Computed values

r2SCAN run on Al2GaScN4 (space group P-42m), biaxially strained by +0.5% in the (001) plane finished: a-axis length = 4.537 Å, c lattice constant = 4.544 Å, theoretical density = 3.988 g/cm^3, average distance from each atom to its closest neighbor = 1.940 Å, d_min(Ga–first shell) = 1.981 Å, distance from gallium to the furthest atom in its first coordination sphere = 1.981 Å
PBEsol run on Be2Si2Bi3Sb (space group C2) finished: enthalpy of formation = 0.27 eV atom⁻¹
r2SCAN run on InSc2Ag3Se6 (space group C2/m) finished: mean atomic volume = 26.9 Å³ per atom
HSE06 run on PbZrO4 (space group I41md) finished: calculated E_g = 2.42 eV
GFN1-xTB (tight binding) run on B5N2P2As (space group I-4m2), pressurized to 2.5 GPa finished: frequency of the lowest Γ-point optical mode (negative values denote imaginary frequencies) = 166.8 1/cm
HSE06+D3(BJ) run on PtSnHf2Se8 (space group P2/m) finished: calculated E_g = 0.00 eV
vdW-DF3-opt2 run on AuMg2Ba (space group Cmcm) (remark: doubtful) finished: DOS within ~0.2 eV of E_F = 0.538 states/eV per atom
PBEsol run on InRe (space group P6/mmm), keeping the MnIn lattice finished: frequency of the lowest Γ-point optical mode (negative values denote imaginary frequencies) = 60.98 1/cm
TASK run on CaCsBr2Cl (space group Cmmm) (remark: doubtful) finished: m_h* (harmonic average over directions) = 1.557 m0
PBEsol run on Zn2MgSrHF7 (space group Amm2) (remark: doubtful: the cell and its end members may not have kept one structure) finished: enthalpy of mixing ΔH_mix from the Cmmm end members SrMgZn2F8 and SrMgZn2H8 = -4.538 meV/atom
GFN1-xTB (tight binding) run on Ga3AlNP3 (space group Pmm2) finished: K_0 = 73 GPa
PBEsol run on Cu3In2GaO6 (space group C2/m) finished: G_Hill = 44.69 GPa, Hill Young's modulus E_H = 121.5 GPa, ν_H = 0.360, longitudinal sound velocity v_l (polycrystalline) = 5.647 km s⁻¹, transverse acoustic velocity v_T in polycrystalline form = 2.642 km s⁻¹
PET-MAD-S 1.6 (machine-learned potential) run on Ga2MoTi3 (space group P4/mmm) finished: frequency of the lowest Γ-point optical mode (negative values denote imaginary frequencies) = 79.68 1/cm
r2SCAN run on L12 AlTi3 finished: longitudinal sound velocity v_l (polycrystalline) = 7.087 km s⁻¹, transverse acoustic velocity v_T in polycrystalline form = 4.123 km s⁻¹, Debye temperature from elastic wave velocities = 534.9 K [measured: AlTi3 (P63/mmc): Debye temperature 495 K (polycrystal, calorimetric, specific heat)]
r2SCAN run on GaZnIr2 (space group P4/mmm) finished: bulk resistivity at room temperature = 3.0 μΩ·cm
SOGGA11 run on GeSe2 (space group P42/mnm) finished: mean atomic volume = 24.0 Å³ per atom
r2SCAN run on CrB4 (space group Immm) finished: enthalpy of formation = -0.26 eV atom⁻¹
LDA+SOC run on Al3Ba (space group Pmmm) (remark: doubtful) finished: average Fermi velocity = 7.557 10⁵ m/s
PBEsol run on Cu5Si (space group Cmmm) finished: Debye temperature from elastic wave velocities = 393.2 K
HSE06 run on PbCaO2S (space group P4mm), keeping the CaSnO2S lattice finished: calculated E_g^dir = 1.067 eV
PET-OMat-S (machine-learned potential) run on Sr2CoIrIn4 (space group Amm2) (remark: without LO-TO splitting) finished: highest phonon wavenumber at q = 0 (without LO–TO splitting) = 159 1/cm
HSE06 run on MoNb3 (space group Immm) finished: DOS within ~0.2 eV of E_F = 0.751 states/eV per atom, average Fermi velocity = 5.371 10⁵ m/s, G_Hill = 42.03 GPa, Hill Young's modulus E_H = 118.0 GPa, ν_H = 0.403, longitudinal sound velocity v_l (polycrystalline) = 5.348 km s⁻¹
HSE06 run on Au2Tl2Se3S (space group Amm2), uniaxial strain ε = -1.2% along [010] (remark: doubtful) finished: calculated E_g^dir = 1.299 eV
RPA@r²SCAN run on Al3YN4 (space group Pmm2) finished: enthalpy of formation = -1.44 eV atom⁻¹
HSE06 run on CdCa4SrSe6 (space group C2/m), biaxially strained by -3.6% in the (010) plane finished: calculated E_g^dir = 2.919 eV
HISS run on GeSi2C2Sn (space group I-4m2) (remark: without LO-TO splitting) finished: highest phonon wavenumber at q = 0 (without LO–TO splitting) = 722 1/cm
vdW-DF-cx run on Ca2Pd4SiGeBi2 (space group Amm2) (remark: doubtful: it includes the strain energy of another functional's geometry) finished: enthalpy of formation = -0.59 eV atom⁻¹
SevenNet-l3i5+D3(BJ) (machine-learned potential) run on AgCd2InS4 (space group I-42m), at 6 GPa finished: mean atomic volume = 22.8 Å³ per atom
HSE06 run on BaSr2Ga4O9 (space group R32), on the lattice of BaSr2In4O9 finished: calculated E_g^dir = 2.279 eV
optB88-vdW run on HgAu2GeS2Te2 (space group C2) finished: enthalpy of formation = -0.15 eV atom⁻¹
LDA run on AlNaS2 (space group C2/c) finished: electron band mass = 0.26 m0
r²SCAN+D4 run on CaCdZn2S4 (space group Amm2), +0.75% uniaxial strain along [100] finished: ε_∞ (isotropic average) = 5.012, long-wavelength index of refraction (isotropic average) = 2.239